DFT results

Formula & Space group & Case & Theory & Remark & Result & expt. \\
\hline
Co2Ni & Cm & +2% uniaxial strain along [001] & DFT-r2SCAN & - & maximum first-shell bond length around cobalt 2.505 Å; average transverse strain -0.547 % & - \\
NaLiS2 & P3m1 & - & TASK & - & calculated energy band gap 2.10 eV & - \\
Ba2CuWO6 & Fm-3m & - & DFT-PBEsol & - & cell volume per atom 13.1 Å³/atom & Ba2CuWO6 (I4/m): volume = 13.37 Å³/atom (diffraction) \\
orthorhombic nickel germanide & - & (001) biaxial strain, ε = -2.4% & MACE-MPA-0 (machine-learned potential) & - & E$_{strain}$ 9.224 meV per atom; average in-plane stress (tensile positive) -4.551 GPa & - \\
body-centered cubic rubidium & - & - & PET-MAD-S 1.6 (machine-learned potential) & - & cell volume per atom 93.7 Å³/atom & volume = 88.70 Å³/atom (90 K, diffraction) \\
orthorhombic HfZrW$_3$Ti$_3$Si$_8$ & Pmm2, No. 25 & (001) biaxial strain, ε = +1.2% & DFT-PBE & - & maximum first-shell bond length around zirconium 3.174 Å; ε$_⊥$ (normal to the (001) plane) -1.382 % & - \\
tetragonal Cs$_2$SiCl$_2$F$_4$ & I4/mmm, No. 139 & biaxially strained by +1% in the (110) plane, cell otherwise fixed & vdW-DF-C09 & - & hole effective mass (harmonic mean over directions) 1.880 m_0; E$_{strain}$ 0.593 meV per atom; average in-plane stress (tensile positive) 0.434 GPa & - \\
tetragonal NaBiTi$_2$O$_6$ (sodium bismuth titanate) & P4mm, No. 99 & - & DFT-PBEsol & - & bulk elastic modulus 81 GPa & - \\
hexagonal HfSeTe & P-6m2, No. 187 & - & PBE+D3(BJ) & - & formation enthalpy -0.90 eV per atom & - \\
orthorhombic GeZr$_3$O$_8$ & Amm2, No. 38 & - & PBE0@PBE & - & calculated minimum direct band gap 4.862 eV & - \\
BaSrHf2O6 & P4/mmm, no. 123 & (001)-plane biaxial strain: -1% & revTPSS & doubtful & hole effective mass (harmonic mean over directions) 1.202 m_0 & - \\
hexagonal YZn$_3$PAs$_2$ & P-6m2, No. 187 & (11-20) biaxial strain, ε = +0.75% & DFT (LDA) & - & E$_{strain}$ 0.843 meV per atom; average in-plane stress (tensile positive) 0.808 GPa & - \\